When MoBr3 (Pmmn, No. 59) is calculated with r²SCAN+D4, the lattice constant a is 6.152 Å, the lattice constant b is 11.529 Å and the lattice constant c is 6.657 Å. As measured, MoBr3 (Pmmn) has a = 6.06, b = 11.423, c = 6.595 Å (diffraction, on the paper's own axes).